Simulation summary

monoclinic digallium triselenide, ε_biax = +0.8% in the (001) plane; r2SCAN+rVV10; computed bandgap 1.60 eV [observed: unstrained Ga2Se3 (β, Cc): band gap 2.04 eV (77 K, indirect, electroabsorption)]
Mn₃Co [Pm3̄m, #221], lattice parameters set to Mn₃Ir values; r2SCAN; computed bandgap 0.00 eV
LiNbO3-type ZnSnO3 [R3c], +2.25% uniaxial strain along [0001]; rigid-ion Morse (force field); E(ε) − E(0) 4.221 meV atom⁻¹; uniaxial stress (+ tensile, − compressive) 5.496 GPa
Zn3TeN4 [I-42m]; r2SCAN; electron band mass 0.10 mₑ
AgTeF₆ [Fm3̄m, #225], under biaxial strain of +2.4% in the (111) plane, other dimensions fixed; PET-MAD-S 1.6 (machine-learned potential); E(ε) − E(0) 5.269 meV atom⁻¹; average in-plane stress (tensile positive) 1.608 GPa
Sc2CH2 [P-3m1], +1% biaxial strain in the (0001) plane, other dimensions held; HSE06; computed bandgap 0.00 eV
SrCaMgPAs [Cmc2₁, #36], under an applied pressure of 1 GPa; PBEsol; computed bandgap 0.97 eV
Cs₂RbI₃ [P3̄m1, #164]; PBEsol; electron band mass 0.33 mₑ
BeInAlS₄ [I4̄, #82]; LDA; formation energy -0.99 eV atom⁻¹
AgIr₂Cu [P4/mmm, #123]; PBEsol; DOS within ~0.2 eV of E_F 1.520 states/eV per atom; ⟨v_F⟩ 3.127 10⁵ m/s; Hill-averaged shear modulus G_H 62.92 GPa; aggregate Young's modulus Y (VRH) 173.2 GPa; second-order elastic constant C11 359.9 GPa; second-order elastic constant C12 206.9 GPa
Zr4InSiC2 [P-6m2]; PBEsol; atomic volume 16.9 Å³/atom
CdAsP [P3m1, #156]; HISS; computed bandgap 0.00 eV
V₃Au₂ [I4/mmm, #139]; HSE06 (remark: without LO-TO splitting); highest optical phonon frequency at Γ 326 1/cm
Li₂Nb₂Se₃S [P3m1, #156], +3% [112̄0] uniaxial strain, lateral dimensions fixed; LAK; computed direct gap E_g,dir 1.129 eV
BaAu₂Ga [R3̄m, #166]; PBEsol (remark: without LO-TO splitting); highest optical phonon frequency at Γ 166 1/cm
Na₂SrPbBr₆ [R3, #146]; WC; m_h* (harmonic average over directions) 2.177 mₑ
BaSr₂Pb₃SeS₅ [Cm, #8]; r2SCAN; m_h* (harmonic average over directions) 0.404 mₑ; largest normal-mode wavenumber at the simulation cell's Brillouin-zone center 232.3 1/cm; alloy formation enthalpy from the C2/m parent compounds BaSr₂Pb₃S₆ and BaSr₂Pb₃Se₆ 4.072 meV atom⁻¹
disodium oxide [P4₂/mnm, #136]; PBEsol; atomic volume 16.5 Å³/atom [observed: Na2O (Fm-3m): volume 14.25 Å³/atom (diffraction)]
CaMgZnAl [F4̄3m, #216], under an applied pressure of 4.5 GPa; LAK; DOS within ~0.2 eV of E_F 0.256 states/eV per atom; ⟨v_F⟩ 10.43 10⁵ m/s
Cs5F4I [C2/m]; PBEsol; compression modulus 13 GPa
zinc-blende AlP [F-43m], -1% biaxial strain in the (110) plane; OFR2; atomic volume 20.1 Å³/atom
Sn2TaNbO7 [Cm]; SOGGA11; m_h* (harmonic average over directions) 0.817 mₑ
MgHfPd₂ [Fm3̄m, #225]; PBEsol; DOS within ~0.2 eV of E_F 0.576 states/eV per atom; ⟨v_F⟩ 6.086 10⁵ m/s
Pt₂PdSn [Pmmm, #47], lattice parameters set to Pt₂PdAl values; PBEsol; computed bandgap 0.00 eV